Simulation summary

According to r²SCAN, the (0 1 3) surface of MoMnP [Pnma] has a workfunction of 4.1 eV.
At the GGA-PBEsol level, A15 Cr3Ge shows a modulus of elasticity in shear of 145 GPa and a Young's modulus E of 365 GPa.
At the r²SCAN level, AuAsO4 [C2/c] shows a net magnetization of 0.0 Bohr magnetons per atom.
According to r²SCAN, Li6CrH8 [Fm-3m] has a theoretical band gap of 0.0 eV.
At the rev-vdW-DF2 level, SiICl2 [P-1] shows a theoretical band gap of 3.3 eV.
At the HSE level, AgCoF5 [C2/c] shows an average volume per atom of 14 Å3/atom. Measurements on it find a volume of 13.41 Å³/atom (293 K, diffraction).
At the r²SCAN level, NaLi8NSe3 [Pm-3m] shows a net magnetization of 0.0 Bohr magnetons per atom.
At the r²SCAN level, the (1 0 0) surface of FeSi-type RuGe shows a workfunction of 4.6 eV.